Calculated properties

1. CaAgTeF in P4/nmm, +0.5% uniaxial strain along [001]: DFT-HSE06 (remark: doubtful) direction-averaged hole mass m_h (harmonic mean) 0.616 m0
2. Pt₅AgSe in P4/mmm: DFT-HSE06 near-Fermi-level density of states (DOS, window half-width ≈ 0.2 eV) 0.408 states/eV per atom
3. Nb2Ru2GeSi in Pmc21: DFT-PBEsol average volume per atom 14.9 A^3/atom
4. Mg₂YSbO₆ in R3: SevenNet-l3i5 (machine-learned potential) c44 74.76 GPa, VRH Poisson's ratio 0.277, v_L (polycrystal) 6.910 km/s, v_t (polycrystal) 3.838 km/s, elastic-constant Debye temperature T_D 554.4 K
5. CdZn4S2Se3 in Imm2, -2% biaxial strain in the (100) plane: DFT-HSE06 average volume per atom 22.4 A^3/atom
6. wurtzite InP, shear strain of +1.5% between the [0001] and [1-100] directions: optB86b-vdW direction-averaged hole mass m_h (harmonic mean) 0.138 m0; vs measured: InP (P63mc): hole mass = 0.81 m_e (nanostructure, along c, magneto-photoluminescence up to 29 T)
7. IrIn₂ in Fddd, biaxial ε_∥ = +1.5%, (001) plane: PET-MAD-S 1.6 (machine-learned potential) average volume per atom 20.5 A^3/atom
8. TlNiAlF₆ in P312, (0001) plane strained biaxially by +3.6%, remaining dimensions unchanged: WC (remark: doubtful) electron band mass 5.77 m0
9. TiCo₇ in Fm-3m, (001) plane strained biaxially by -2.25%, remaining dimensions unchanged: DFT-r2SCAN (remark: doubtful) near-Fermi-level density of states (DOS, window half-width ≈ 0.2 eV) 0.681 states/eV per atom, spin polarization near the Fermi level -73.88 %, largest atomic spin magnetic moment 2.066 μ_B
10. In₄BiSe₃ in I4/mmm: PET-MAD-S 1.6 (machine-learned potential) average volume per atom 26.8 A^3/atom
11. GeBi2Te4 in R-3m, R-3m order with 20% unlike pairs: DFT-HSE06 (remark: doubtful: it includes the strain energy of another functional's geometry) E_rel (reference: R-3m ordering, 40% unlike pairs) 17.76 meV atom⁻¹
12. Lu2IrCo in P4/mmm, at 10 GPa: DFT-PBEsol average volume per atom 16.5 A^3/atom
13. Fe2Pt7 in P-31m, +1.5% uniaxial strain along [0001]: MS2 net magnetization 0.97 Bohr magnetons per atom
14. Na₂ScBiSe₂S₂ in P2/m, biaxial ε_∥ = +0.5%, (001) plane: DFT-HSE06 average volume per atom 23.7 A^3/atom
15. Hf₅TiC₂N₄ in C2/m: LAK near-Fermi-level density of states (DOS, window half-width ≈ 0.4 eV) 0.268 states/eV per atom
16. Mg₃S₂Se in R3m: DFT-PBEsol direction-averaged hole mass m_h (harmonic mean) 0.661 m0, VRH shear modulus G 16.64 GPa, Young's modulus E in the Hill approximation 45.27 GPa, c11 78.58 GPa, c12 45.77 GPa